Computed values

We ran PBEsol on Mo2Zr2C3Si in P6_3mc and found that its density of electronic states g(E) within roughly 0.4 eV on either side of the Fermi level is 0.371 states/eV per atom.
We ran LDA on Ni11Ge2Te4 in P4mm ((001) in-plane biaxial strain of +2%) and found that its density of electronic states g(E) within roughly 0.4 eV on either side of the Fermi level is 0.770 states/eV per atom.
When NbW3S7Se in P3m1 ((0001) in-plane biaxial strain of +2%) is calculated with r²SCAN+D3(BJ) (remark: doubtful), the density of electronic states g(E) within roughly 0.4 eV on either side of the Fermi level is 0.188 states/eV per atom.
We ran PBE on Mo2WNbSi8 in I-4m2 and found that its density of electronic states g(E) within roughly 0.4 eV on either side of the Fermi level is 0.246 states/eV per atom.
When SbB2N3 in P3m1 is calculated with LDA, the density of electronic states g(E) within roughly 0.4 eV on either side of the Fermi level is 0.107 states/eV per atom.
When HfWNb2O8 in Cmm2 is calculated with PBE, the density of electronic states g(E) within roughly 0.4 eV on either side of the Fermi level is 0.424 states/eV per atom.
We ran PBE on SbBr4 in Cmmm (remark: doubtful) and found that its density of electronic states g(E) within roughly 0.4 eV on either side of the Fermi level is 0.280 states/eV per atom.
We ran PBE on Sn3As4 in P6_3/m and found that its density of electronic states g(E) within roughly 0.4 eV on either side of the Fermi level is 0.288 states/eV per atom.
We ran LDA on β-ZnNi in Pm-3m and found that its density of electronic states g(E) within roughly 0.4 eV on either side of the Fermi level is 0.495 states/eV per atom.
We ran SCAN on Mg2RuO4 in Cmce (remark: doubtful: the run may have ended in a false, metastable or unconverged electronic or spin state) and found that its density of electronic states g(E) within roughly 0.4 eV on either side of the Fermi level is 0.730 states/eV per atom, its spin polarization around the Fermi energy is -1.72 % and its largest local magnetic moment (spin contribution) is 0.078 Bohr magnetons.
We ran r²SCAN on NiCoSi4 in C2/m (shear strain of +6.75% between the [010] and [001] directions) and found that its density of electronic states g(E) within roughly 0.4 eV on either side of the Fermi level is 0.169 states/eV per atom.
When Ni2FeMn in Pmmm ((001) in-plane biaxial strain of +1%) is calculated with LDA (VWN), the density of electronic states g(E) within roughly 0.4 eV on either side of the Fermi level is 1.062 states/eV per atom and the largest local magnetic moment (spin contribution) is 2.653 Bohr magnetons.
When ordered Sn0.5Si2.5Ge2C in Cm (+0.8% uniaxial deformation along [100]) is calculated with GFN1-xTB (tight binding), the density of electronic states g(E) within roughly 0.4 eV on either side of the Fermi level is 0.093 states/eV per atom, the strain energy per atom is 0.335 meV atom⁻¹ and the uniaxial stress σ (positive in tension) is 0.684 GPa.
We ran PBEsol on Al6N5P in P3m1 ((0001) in-plane biaxial strain of -1%) and found that its density of electronic states g(E) within roughly 0.4 eV on either side of the Fermi level is 0.098 states/eV per atom, its strain energy per atom is 2.589 meV atom⁻¹ and its average in-plane stress (σxx + σyy)/2 (tensile > 0) is -3.277 GPa.
As measured, FePt (P4/mmm) has an ordered moment of 2.8 μB (for Fe, by neutron diffraction, on a bulk sample). When L10 FePt is calculated with PW91, the density of electronic states g(E) within roughly 0.4 eV on either side of the Fermi level is 1.032 states/eV per atom and the largest local magnetic moment (spin contribution) is 3.062 Bohr magnetons.
We ran r²SCAN on ordered VW0.5Mo0.5S4 in Pmm2 ((010) in-plane biaxial strain of +1.6%) and found that its density of electronic states g(E) within roughly 0.4 eV on either side of the Fermi level is 0.429 states/eV per atom.
We ran r²SCAN on CrVSe4 in Imma (at 2 GPa) and found that its density of electronic states g(E) within roughly 0.4 eV on either side of the Fermi level is 0.522 states/eV per atom, its spin polarization around the Fermi energy is 64.37 % and its largest local magnetic moment (spin contribution) is 2.699 Bohr magnetons.
When Al3Cu3MoNb in Pm (shear strain of +4.5% between the [100] and [010] directions) is calculated with PBE, the density of electronic states g(E) within roughly 0.4 eV on either side of the Fermi level is 0.559 states/eV per atom, the strain energy per atom is 10.27 meV atom⁻¹ and the shear stress is 5.029 GPa.
We ran PBEsol on AlW3C2 in P6_3/mmc (shear strain of +2.25% between the [11-20] and [0001] directions) and found that its density of electronic states g(E) within roughly 0.4 eV on either side of the Fermi level is 0.648 states/eV per atom, its strain energy per atom is 2.032 meV atom⁻¹ and its shear stress is 2.344 GPa.
We ran PBE+D3(BJ) on AlB6N6As in Fmm2 and found that its density of electronic states g(E) within roughly 0.4 eV on either side of the Fermi level is 0.085 states/eV per atom.
When Al4ZrC4 in P-3m1 is calculated with optB88-vdW, the density of electronic states g(E) within roughly 0.4 eV on either side of the Fermi level is 0.119 states/eV per atom.
We ran r²SCAN on Ga3O4 in Fd-3m (+0.8% uniaxial deformation along [001]) and found that its density of electronic states g(E) within roughly 0.4 eV on either side of the Fermi level is 0.203 states/eV per atom, its strain energy per atom is 0.301 meV atom⁻¹ and its uniaxial stress σ (positive in tension) is 1.109 GPa.
We ran r²SCAN on NbTa5N6 in Cm (ε_biax = +1% in the (010) plane, all other strains zero) and found that its density of electronic states g(E) within roughly 0.4 eV on either side of the Fermi level is 0.104 states/eV per atom, its strain energy per atom is 5.092 meV atom⁻¹ and its average in-plane stress (σxx + σyy)/2 (tensile > 0) is 7.395 GPa.
We ran PBE on V3S4 in P63/m (-0.8% uniaxial strain along [11-20]) and found that its density of electronic states g(E) within roughly 0.4 eV on either side of the Fermi level is 0.599 states/eV per atom, its strain energy per atom is 0.398 meV atom⁻¹ and its uniaxial stress σ (positive in tension) is -0.964 GPa.
When Nb4KO5F in P4/mmm is calculated with WC, the density of electronic states g(E) within roughly 0.4 eV on either side of the Fermi level is 0.238 states/eV per atom.
We ran r²SCAN+D3(BJ)-ATM on ordered Hf1.5Ti0.5N in Cc and found that its density of electronic states g(E) within roughly 0.4 eV on either side of the Fermi level is 0.418 states/eV per atom.
When Ti3O5 in C2/m is calculated with PBEsol (remark: doubtful), the density of electronic states g(E) within roughly 0.4 eV on either side of the Fermi level is 0.373 states/eV per atom.
We ran GFN1-xTB (tight binding) on NbSSe in P-6m2 (-0.75% biaxial strain in the (0001) plane) and found that its density of electronic states g(E) within roughly 0.4 eV on either side of the Fermi level is 1.050 states/eV per atom, its strain energy per atom is 0.496 meV atom⁻¹ and its average in-plane stress (σxx + σyy)/2 (tensile > 0) is -0.894 GPa.
When ordered YAlGe0.5Si0.5 in C2/m ((100) in-plane biaxial strain of +1.5%) is calculated with PBE, the density of electronic states g(E) within roughly 0.4 eV on either side of the Fermi level is 0.315 states/eV per atom, the strain energy per atom is 5.441 meV atom⁻¹ and the average in-plane stress (σxx + σyy)/2 (tensile > 0) is 2.813 GPa.
We ran PBEsol on ErCsSe4 in P4/nbm (+0.8% uniaxial deformation along [001]) (remark: not the ground state) and found that its density of electronic states g(E) within roughly 0.4 eV on either side of the Fermi level is 0.886 states/eV per atom, its spin polarization around the Fermi energy is -80.21 %, its largest local magnetic moment (spin contribution) is 2.635 Bohr magnetons, its strain energy per atom is 0.380 meV atom⁻¹ and its uniaxial stress σ (positive in tension) is 0.438 GPa.
When omega-WB2 ((10-10) in-plane biaxial strain of -1.6%) is calculated with PBEsol, the density of electronic states g(E) within roughly 0.4 eV on either side of the Fermi level is 0.258 states/eV per atom.
We ran r²SCAN on Cu4AgAs3S4 in Pm (under an applied pressure of 4 GPa) and found that its density of electronic states g(E) within roughly 0.4 eV on either side of the Fermi level is 0.265 states/eV per atom.